DFT results

Ga$_4$BP$_4$Sb (space group R3m, No. 160), at 12 GPa by OFR2 → volume 17.7 Å³ per atom
Mn (space group R$\bar{3}$m, No. 166), -2% biaxial strain in the (0001) plane by DFT-LDA → volume 9.8 Å³ per atom [experimental value: unstrained Mn (I-43m): volume 12.21 Å³/atom (298 K, diffraction)]
Ba$_2$TiPbO$_6$ (space group Fm$\bar{3}$m, No. 225) by r2SCAN meta-GGA → volume 14.1 Å³ per atom
Ta$_2$NbSi$_2$ (space group P4/mbm, No. 127) by r2SCAN meta-GGA → volume 15.7 Å³ per atom
CsOsF$_6$ (space group R$\bar{3}$, No. 148), +3% uniaxial strain along [1-100] by r2SCAN meta-GGA (remark: doubtful: two programs disagree under PBEsol) → volume 18.1 Å³ per atom
Rh$_3$CoGa$_2$ (space group P2/m, No. 10) by SevenNet-l3i5 (machine-learned potential) → volume 13.6 Å³ per atom
CuScSn (space group P63mc) by DFT (PBEsol) → volume 18.5 Å³ per atom
HfTiGe2O8 (space group I-4), at 2 GPa by PET-OMat-S (machine-learned potential) → volume 10.1 Å³ per atom
BeSiAs2 (space group Pna21) by SevenNet-0 (machine-learned potential) → volume 19.3 Å³ per atom
InGa$_3$As$_4$ (space group Amm2, No. 38) by r2SCAN meta-GGA → volume 24.2 Å³ per atom
NaAgSeTe$_2$ (space group C2/c, No. 15) by PET-OMat-S (machine-learned potential) → volume 31.2 Å³ per atom
Sn$_7$Ge$_4$Si (space group P3m1, No. 156) by MACE-MPA-0 (machine-learned potential) → volume 29.7 Å³ per atom
MoTe$_2$ (space group P$\bar{6}$m2, No. 187) by r2SCAN+rVV10 → volume 26.6 Å³ per atom [experimental value: MoTe2 (P63/mmc): volume 24.96 Å³/atom (diffraction)]
Zr2Pt2GaP (space group I-42d) by PET-OMat-S (machine-learned potential) → volume 19.4 Å³ per atom
LiFeZrSnO$_6$ (space group R3, No. 146) by rigid-ion Morse (force field) (remark: not the ground state) → volume 11.2 Å³ per atom
Ta$_4$AlGe (space group I422, No. 97) by r2SCAN meta-GGA → volume 16.8 Å³ per atom
Na$_2$Li$_2$Ca$_4$SbAsP$_2$ (space group Pm, No. 6) by HSE06 hybrid DFT → volume 26.5 Å³ per atom
NiO$_2$F$_2$ (space group P$\bar{1}$, No. 2), -1.2% uniaxial strain along [010] by rVV10 → volume 11.3 Å³ per atom
Zn$_4$STe$_3$ (space group R3m, No. 160) by Stillinger-Weber (force field) → volume 26.1 Å³ per atom
CaRhGa (space group P4/nmm, No. 129) by r2SCAN meta-GGA → volume 21.1 Å³ per atom
In$_2$PAs (space group R$\bar{3}$m, No. 166) by PET-OMat-S (machine-learned potential) → volume 28.4 Å³ per atom
Pb$_2$Sn$_2$Se$_2$TeS (space group Cm, No. 8) by DFT (PBEsol) → volume 27.8 Å³ per atom
YCo$_2$NiB (space group P4/mmm, No. 123) by r2SCAN+rVV10 → volume 12.1 Å³ per atom
HfThBr₈ (space group I4̄m2, #119) by DFT (PBEsol) → volume 29.0 Å³ per atom
Sc$_2$GeSe$_4$ (space group C2/m, No. 12) by r2SCAN meta-GGA → volume 24.5 Å³ per atom
3R-MoSe2 (space group R3m), +1.2% biaxial strain in the (0001) plane by r2SCAN+D3(BJ) → volume 20.8 Å³ per atom
Hf$_2$Mo (space group Cmcm, No. 63) by MACE-MPA-0 (machine-learned potential) → volume 19.8 Å³ per atom
AgAlS$_2$ (space group R$\bar{3}$m, No. 166) by WC → volume 19.6 Å³ per atom [experimental value: AgAlS2 (P3m1): volume 18.14 Å³/atom (diffraction)]
HgSnSe (space group Cmme, No. 67), at 3 GPa by r2SCAN meta-GGA → volume 25.4 Å³ per atom
MgCdSi$_2$Sb$_4$ (space group I$\bar{4}$, No. 82) by DFT-LDA → volume 29.2 Å³ per atom
KGaSnSeS$_3$ (space group P1, No. 1) by DFT-LDA → volume 26.5 Å³ per atom
TaAu$_3$ (space group P4/nmm, No. 129) by r2SCAN meta-GGA → volume 17.7 Å³ per atom